Compound & Symmetry & Theory & Remark & Net magnetic moment [μB/atom] & expt. \\
\hline
spinel CoCr2O4 & Fd-3m & r2SCAN+rVV10 & - & 0.43 & net moment 0.0114 μB/atom (the net moment of a conical spiral, on a single crystal) \\
La$_4$Au$_4$O$_{11}$(OH) & P1, triclinic & r²SCAN & - & 0.00 & - \\
Mg$_4$TeSe$_3$ & Pmn2$_1$, orthorhombic & HSEsol & - & 0.00 & - \\
cubic BaZrO$_3$ & Pm$\bar{3}$m, cubic & r2SCAN+rVV10 & - & 0.00 & - \\
ilmenite-type ZnGeO3 & R-3 & optB86b-vdW & - & 0.00 & - \\
PbCu$_2$SiS$_4$ & P3$_2$21, trigonal & r²SCAN & - & 0.00 & - \\
Cu2CdSnTe3Se & Cm & r2SCAN+rVV10 & - & 0.00 & - \\
ZnInGaO4 & Cmcm & r²SCAN & - & 0.00 & - \\
Ti$_3$NbN$_2$ & Cmcm, orthorhombic & r²SCAN & - & 0.00 & - \\
AgCd$_2$GaO$_4$ & I$\bar{4}$2m, tetragonal & r²SCAN & - & 0.00 & - \\
tetragonal Cu₂HgSnTe₄ & I4̄2m & HSE06+D3 & - & 0.00 & - \\
Cu2VO3(PO4) & Cm & r2SCAN+U+rVV10 & - & 0.00 & - \\
Cu$_2$ZnGeTe$_2$S$_2$ & Pmn2$_1$, orthorhombic & r²SCAN & - & 0.00 & - \\
Mg$_2$V$_2$O$_7$ & C2/c, monoclinic & r²SCAN & - & 0.00 & - \\
Ho2PtGa8 & P4/mmm & r²SCAN & 4f moments left out & 0.00 & - \\
LiCuMg$_{28}$Al$_2$O$_{32}$ & Cmmm, orthorhombic & r2SCANh & - & 0.00 & - \\
CuHg$_2$BSe$_4$ & I$\bar{4}$, tetragonal & HSE06 & - & 0.00 & - \\
Zr$_4$AlC$_3$ & P6$_3$/mmc, hexagonal & r²SCAN & - & 0.00 & - \\
perovskite GdGaO$_3$ & - & HSE06 & - & 0.00 & - \\
MnNiSi2 & P21 & r²SCAN & - & 0.00 & - \\
ScTi$_2$Al$_5$ & I4/mmm, tetragonal & r²SCAN & - & 0.00 & - \\
HgZn$_3$Se$_4$ & I$\bar{4}$2m, tetragonal & r2SCAN+rVV10 & - & 0.00 & - \\
Rb$_2$AuSb & Cmcm, orthorhombic & r2SCAN+rVV10 & - & 0.00 & - \\
Sc4GeN3 & P63/mmc & r²SCAN & - & 0.00 & - \\
LiPd$_6$Pt & Fm$\bar{3}$m, cubic & r²SCAN & the magnetic order is undecided & 0.14 & - \\
Co$_{20}$Ga$_3$B$_6$ & Fm$\bar{3}$m, cubic & r²SCAN & - & 0.81 & - \\
Pb$_3$(AsO$_4$)$_2$ & P2$_1$/c, monoclinic & r²SCAN & - & 0.00 & - \\
SnGeO$_4$ & I4$_1$md, tetragonal & r²SCAN & - & 0.00 & - \\
Sr4Mg3CdCo4(PO4)8 & P1 & r2SCAN+U & - & 0.00 & - \\
Sc$_3$TeS & Pnma, orthorhombic & r²SCAN & - & 0.00 & - \\
K$_3$Ag$_3$As$_2$ & R$\bar{3}$m, rhombohedral & r2SCAN+rVV10 & - & 0.00 & - \\
Dy4Se3 & R-3m & r2SCAN+rVV10 & 4f moments left out & 0.00 & - \\